DFT results

| compound | symmetry | case | method | result | measured |
|---|---|---|---|---|---|
| Ba3Mg3AsP2H3 | R3 | - | BLYP | conduction-band effective mass 0.51 mₑ | - |
| Rh2Sb | No. 225 | - | GGA-PBEsol | cell volume per atom 17.7 A^3/atom | Rh2Sb (Pnma): volume = 15.89 Å³/atom (diffraction) |
| HfGe3O8 | C2/m | - | r2SCAN meta-GGA | density 7.188 g/cc; mean nearest-neighbour (NN) spacing 1.906 Å; lattice constant a 8.967 Å; lattice constant b 5.972 Å; unit-cell parameter c 4.526 Å; lattice parameter β (conventional cell) 91.14 degrees | - |
| Cs2AgAuTe2 | No. 187 | uniaxial [0001] strain of -0.5% | MS2 | calculated bandgap energy 0.00 eV | - |
| MnIr2 | Cmmm | - | BEEF-vdW | electronic DOS in a window of about ±0.2 eV centered on the Fermi energy 1.007 states/eV per atom; spin polarization around the Fermi energy 51.01 %; largest local magnetic moment (spin contribution) 2.873 Bohr magnetons | - |
| AgCuBr6 | No. 148 | - | DFT-LDA | ΔH_f -0.46 eV atom⁻¹ | - |
| CdSe | P42/mnm | - | HSE12 | calculated bandgap energy 1.97 eV | CdSe (phase not stated): band gap = 1.74 eV (direct, approximate) |
| Ba4O3F | No. 221 | - | GGA-PBEsol | Poisson's ratio (Hill) 0.289; aggregate compressional wave velocity V_P 4.425 km/s; shear sound speed (polycrystalline) 2.409 km/s; Debye temperature from elastic constants 292.6 K | - |